Calculated properties

formula, symmetry, system, method, calculated smallest direct gap [eV], experiment
zinc-blende SiGe, -, -, rSCAN, 2.078, -
SrHfO3, I4/mcm, on the lattice of SrTiO3, HSE06, 6.090, "SrHfO3 (Pnma): band gap = 6.1 eV (film, spectroscopic ellipsometry)"
K2LiLuCl6 (potassium lithium lutetium chloride), R-3m, -, LDA, 4.788, -
LiSbO2, C2/c, -, PBEsol, 2.018, -
Sc2TaVO8 (scandium tantalum vanadium oxide), I-4, (001) plane strained biaxially by -2%, vdW-DF-C09, 2.591, -
cubic double perovskite BiNaCs2I6, -, (111) plane strained biaxially by -1.5%, HSE06@PBE, 3.219, -
GaS (gallium sulfide), R-3m, -, GW (G0W0 from PBE), 2.593, "GaS (3-layer polytype, R-3m): band gap = 2.55 eV (film, room-temperature photoluminescence)"
NaGe2N3, Cmc21, -2.25% strain applied along the [010] axis, RPBE, 2.592, -
hexagonal WO3, P6/mmm, -, PBE0@PBE, 3.515, "WO3 (P21/c): smallest direct gap = 3.5 eV (direct optical gap, photoelectrochemical)"
Al4Sb3As, Amm2, (001) plane strained biaxially by +0.8%, HSE06, 0.934, -
GeSi2N4, R3m, -, LDA, 2.429, -
Sb2SeTe2, -, "sheet, uniaxial ε = -1% along the shortest lattice translation", HSE06@PBE, 1.181, -